Calculated properties

La2S2Se [Immm] by PBEsol => bulk modulus 51 GPa
trigonal BaSi2 [P-3m1] by r2SCAN => bulk modulus 55 GPa; vs experiment: BaSi2 (Pnma): bulk modulus 27.94 GPa (powder, high-pressure X-ray diffraction)
Na4H3F [I4/mmm] by SevenNet-0 (machine-learned potential) => bulk modulus 23 GPa
Pd6TeSe3 [R3] by PBEsol => bulk modulus 103 GPa